DFT results

* Sn5ZnO6 in Pm: DFT (LDA) average electron effective mass 0.41 m₀
* cubic scandium nitride: DFT (LDA) mean atomic volume 10.9 Å^3/atom [measured: volume 11.39 Å³/atom (diffraction)]
* W in Im-3m, (111) surface, 4.6 Å film: DFT-PBE WF 3.99 eV [measured: work function 4.47 eV (bcc, single crystal, (111) face, field emission retarding potential)]
* Hf3Se2S4, 2D form: DFT-PBE valence band maximum below the vacuum level 6.26 eV